Computed values

According to HISS, SrRh2O6 (P-31m, No. 162) has an average DOS within approximately ±0.2 eV of the Fermi level of 0.198 states/eV per atom, a spin polarisation in the vicinity of the Fermi level of -100 % and a maximum local spin moment of 0.902 μ_B. According to MACE-MPA-0 (machine-learned potential), UNi4Al (F-43m) (+3% biaxial strain in the (001) plane) (remark: without LO-TO splitting) has a top zone-centre optical mode of 322 1/cm. At the r²SCAN level, Ti4NiGaN2 (P-6m2, No. 187) shows a formation energy of -1.2 eV atom⁻¹. According to PET-OMAD-S (machine-learned potential), Al6N5Sb (R3, No. 146) has a mean atomic volume of 13 Å3/atom. At the HSE06+D3 level, C12H4F4Cl2O2 (P-1, No. 2) shows a calculated band gap of 2.5 eV. At the PBE0 level, Bi2Se2Te (R3m, No. 160) shows a calculated band gap of 1.3 eV. Measurements on Bi2Se2Te (alloy, R-3m) find a band gap of 0.25 eV (ARPES at 10-80 K). According to rSCAN, FePbGe (P42/mcm, No. 132) (remark: doubtful: it includes the strain energy of another functional's geometry) has a formation energy of 0.3 eV atom⁻¹. At the r²SCAN level, LaGdNi4Ga2 (P-6m2, No. 187) shows a bulk modulus of 94 GPa. At the PBEsol+DMFT level, Fe2Pt5Ni3 (C2/m, No. 12) (uniaxial strain ε = -1% along [010]) shows a calculated band gap of 0.0 eV. At the EAM (force field) level, FePd3 (I4/mmm) shows an elastic stiffness c44 of 83.84 GPa, a ν_H of 0.371, a v_L (polycrystal) of 4.954 km s⁻¹, a transverse sound velocity v_t of the polycrystalline aggregate of 2.242 km s⁻¹ and an elastic-constant Debye temperature T_D of 312.2 K. At the HSE level, Pd2CuGa (P4/mmm) (-1.6% biaxial strain in the (001) plane) shows a mean atomic volume of 14 Å3/atom. At the GGA-PBEsol level, TbPtC2 (Amm2, No. 38) (uniaxial strain ε = +2% along [100]) shows a lattice parameter a of 3.665 Å, a lattice parameter b of 4.672 Å, a c of 6.433 Å, a density ρ of 11.40 g cm⁻³, an average nearest-neighbor distance ⟨d_NN⟩ of 1.887 Å and a minimum first-shell distance around C of 1.371 Å. According to SG4, ordered Ta0.5Nb0.5W (Pmmm, No. 47) (under biaxial strain of -1.5% in the (001) plane) has a mean atomic volume of 16 Å3/atom. At the PET-OMat-S (machine-learned potential) level, Sc2Ti2CrAl3 (I-4m2) shows an arithmetic mean of the Voigt and Reuss shear moduli of 41.31 GPa, an isotropic Young's modulus in the Voigt–Reuss–Hill (VRH) scheme of 108.7 GPa, an elastic stiffness c11 of 189.1 GPa, an elastic stiffness c12 of 24.98 GPa, an elastic stiffness c13 of 82.58 GPa and an elastic stiffness c33 of 126.6 GPa. At the PBEsol+SOC level, ZrTiMoCo (P4mm) shows an average DOS within approximately ±0.2 eV of the Fermi level of 0.940 states/eV per atom, a maximum local spin moment of 0.448 μ_B and a maximum magnitude of the site-projected orbital moment of 0.030 μ_B. At the vdW-DF2 level, P2Te3 (P-3m1, No. 164) (in the unit cell of As2Te3) shows an arithmetic mean of the Voigt and Reuss shear moduli of 8.02 GPa, an isotropic Young's modulus in the Voigt–Reuss–Hill (VRH) scheme of 19.84 GPa and a ν_H of 0.237. According to r²SCAN, In3Ga2P2As3 (Imm2, No. 44) ((010)-plane biaxial strain: -3.6%, cell clamped out of plane) has a strain energy per atom of 36.25 meV atom⁻¹ and a direction-averaged in-plane stress σ_ip (positive for tension) of -6.863 GPa. At the GGA-PBEsol level, CoFe (C2/m, No. 12) ((001)-plane biaxial strain: +3%, cell clamped out of plane) (remark: doubtful) shows a magnetization M of 1.0 μ_B/atom. Experimentally, unstrained CoFe (Pm-3m) has a saturation moment per atom of 2.5 μB (0 K). According to GGA-PBEsol, InAl2P2Sb (Cm, No. 8) has a bulk modulus of 68 GPa. At the r²SCAN level, Ge2SnSiO8 (Pmmm, No. 47) (uniaxial strain ε = -2% along [001]) shows an electron effective mass of 0.28 m_0. At the r²SCAN level, ZrPt8 (I4/mmm) shows a density ρ of 19.34 g cm⁻³, an average nearest-neighbor distance ⟨d_NN⟩ of 2.797 Å, a lattice parameter a of 8.449 Å, a c of 3.974 Å and an average of the 12 shortest interatomic distances from the Zr site of 2.801 Å. Experimentally, it has a = 8.413, c = 3.955 Å (polycrystal, X-ray diffraction at room temperature). According to PET-OMAD-S (machine-learned potential), delafossite YCuO2 (R-3m, No. 166) (under biaxial strain of +2.4% in the (10-10) plane) has a mean atomic volume of 15 Å3/atom. At the rSCAN level, Zn4BiSe2Cl (I4/mmm, No. 139) shows an average DOS within approximately ±0.2 eV of the Fermi level of 0.311 states/eV per atom. At the mBEEF level, W3Pb (Pm-3n, No. 223) shows a mean atomic volume of 17 Å3/atom.